Simulation summary

- hexagonal CsVBr$_{3}$ (cesium vanadium bromide) (space group P6$_{3}$/mmc), (11$\bar{2}$0) facet, 7.5 Å thin film: GGA-PBEsol (remark: not the ground state) electron affinity χ 2.7 eV
- GeSSe, I substituting for Se in a sheet, 1 in 12: SCAN (remark: doubtful: it includes the strain energy of another functional's geometry) ΔE$_{sub}$ -0.4 eV
- (11$\bar{2}$0) trigonal Ga$_{2}$AlP$_{2}$Sb surface (space group P3m1), 6.1 Å thin film: PW91 calculated smallest direct gap 0.289 eV
- orthorhombic MoReS$_{2}$Te$_{2}$ (space group Imm2): revTPSS DOS near E$_{F}$ (about ±0.4 eV) 0.394 states/eV per atom
- orthorhombic ordered Mg$_{0.2}$Zn$_{0.8}$S (space group Imm2): r²SCAN total (electronic + ionic) dielectric constant 8
- hexagonal boron nitride (BN) (space group P$\bar{6}$m2), atomically thin sheet, 5-layer stack: rev-vdW-DF2 hole effective mass m$_{h}$* harmonically averaged over directions 2.107 m_0
- tetragonal Ag$_{2}$NiSn intermetallic (space group P4/nmm), (100) facet, 8.3 Å thin film: GGA-PBEsol (remark: doubtful) DOS near E$_{F}$ (about ±0.2 eV) 0.378 states/eV per atom
- monoclinic Ta$_{4}$WTiC$_{6}$ (tantalum tungsten titanium carbide) (space group C2/m), (010) facet, 14.1 Å thin film: GGA-PBE DOS near E$_{F}$ (about ±0.2 eV) 0.401 states/eV per atom
- L21 Ni$_{2}$MnIn: GGA-PBE DOS near E$_{F}$ (about ±0.4 eV) 0.669 states/eV per atom, spin polarization near the Fermi level -32.80 %, maximum spin magnetic moment on a single atom 3.473 μ_B [lab value: ordered moment = 3.7 μB (for Mn, 15 K, XMCD)]
- GeSiO4 (space group P21/c), (010) surface, 8.7 Å film: r²SCAN electron affinity χ 5.4 eV
- orthorhombic Hg$_{2}$GeO$_{4}$ (space group Fddd), atomically thin sheet, 1 monolayer: HSE06@PBE ionization potential 8.2 eV
- cubic Rb$_{2}$MoAgCl$_{6}$ (rubidium molybdenum silver chloride) (space group Fm$\bar{3}$m): vdW-DF-C09 maximum spin magnetic moment on a single atom 2.468 μ_B
- CoNiCu (space group Imm2), (010) surface, 9.0 Å film: r²SCAN DOS near E$_{F}$ (about ±0.2 eV) 0.823 states/eV per atom, spin polarization near the Fermi level -65.30 %, maximum spin magnetic moment on a single atom 2.064 μ_B
- wurtzite ZnTe (space group P63mc), (10-10) surface, 7.4 Å film: PBE0@PBE ionization potential 6.1 eV [lab value: ZnTe (cubic): ionisation energy = 5.76 eV (298 K, photoelectric threshold)]
- trigonal GeBi$_{2}$Sb$_{2}$Te$_{7}$ (space group P3m1), In-on-Sb substitution (site 1 of 2), substitution level 1/6: rVV10 length of lattice vector a 4.411 Å, unit-cell edge length c 24.04 Å, mean dopant-site bond length (CN = 6) 3.120 Å, relative change in volume per atom -0.206 %
- 6H-carborundum (space group P6$_{3}$mc), N-on-C substitution (site 2 of 3), doped with 5.56% nitrogen: GGA-PBE calculated largest E$_{g}$ near the Fermi energy 1.767 eV, calculated occupied-unoccupied gap 0.000 eV [lab value: undoped SiC (6H, P63mc): band gap = 3.0 eV (indirect)]
- monoclinic Hf$_{2}$SnS$_{6}$ (hafnium tin sulfide) (space group C2/m), atomically thin sheet, 2-layer stack: HSE06@PBE calculated band gap E$_{g}$ 1.9 eV
- Ge5Si2C5 (space group Pm): r²SCAN length of lattice vector a 5.849 Å, lattice parameter b 3.309 Å, unit-cell edge length c 8.177 Å, density 5.030 g cm⁻³, nearest-neighbor distance averaged over all atoms 1.891 Å, β (conventional cell) 90.76 °
- monoclinic ordered Sn$_{0.25}$Ge$_{0.75}$Se (space group P2$_{1}$/m), atomically thin sheet, 1 monolayer: rev-vdW-DF2 electron effective mass 0.18 m_0
- trigonal NbSi$_{5}$C$_{3}$Ge$_{3}$ (space group P3m1), N-on-C substitution (site 3 of 3), doped with 8.33% nitrogen: GGA-PBE DOS near E$_{F}$ (about ±0.4 eV) 0.308 states/eV per atom
- MgGeAs2 (space group I-42d): revPBE+D3(BJ) volume per atom 24 Å³/atom
- WC-type MoN (space group P-6m2), (11-20) surface, 12.8 Å film: DFT-LDA (remark: doubtful: it includes the strain energy of another functional's geometry) surface energy γ 2.5 J m⁻²
- trigonal ordered Ge$_{0.5}$Si$_{4.5}$C (space group P3m1): PET-OMAD-S (machine-learned potential) bulk modulus B 99 GPa
- Ba2TiRuO6 (space group P4/mmm), H substituting for O (next to 1 Ru and 1 Ti), 16.7% H: GGA-PBEsol DOS near E$_{F}$ (about ±0.4 eV) 0.292 states/eV per atom, spin polarization near the Fermi level -7.50 %, M$_{tot}$ per cell 0.405 μ_B, maximum spin magnetic moment on a single atom 0.283 μ_B
- trigonal Rb$_{2}$LiRhCl$_{6}$ (rubidium lithium rhodium chloride) (space group P$\bar{3}$m1), (10$\bar{1}$0) facet, 11.9 Å thin film: PBE0@PBE calculated band gap E$_{g}$ 4.2 eV
- trigonal GeSi$_{2}$ (space group P3m1), neutral missing Si atom (site 4 of 8), 48-atom supercell, Ge-rich conditions: RPBE (remark: doubtful) energy of formation 2.4 eV
- trigonal ordered W$_{0.5}$Mo$_{0.5}$N (space group P3m1), Ti-on-W substitution (site 2 of 2), substitution level 1/8: PBE+rVV10L DOS near E$_{F}$ (about ±0.4 eV) 0.423 states/eV per atom
- α-cristobalite SiO2 (space group P41212): GGA-PBE maximum zone-centre phonon frequency ω$_{max}$ of the modelled cell 1173 cm⁻¹
- hexagonal NbSSe (space group P6$_{3}$mc), atomically thin sheet, 1 monolayer: PW91 (remark: doubtful) work function φ 5.9 eV
- tetragonal ZrTa$_{4}$C$_{5}$ (zirconium tantalum carbide) (space group I4/m), neutral missing Ta atom, 30-atom simulation cell, with respect to the elemental phases: GGA-PBEsol energy of formation 5.1 eV
- rutile ZnF2 (space group P42/mnm), neutral F vacancy, 24-atom cell: r²SCAN average outward movement of the atoms coordinating the defect site -0.036 Å, max. displacement of host atoms 0.065 Å
- monoclinic Fe$_{3}$Ni$_{4}$ intermetallic (space group C2/m), (001) facet, 11.6 Å thin film: GGA-PBE DOS near E$_{F}$ (about ±0.2 eV) 0.999 states/eV per atom, spin polarization near the Fermi level -65.48 %, maximum spin magnetic moment on a single atom 2.678 μ_B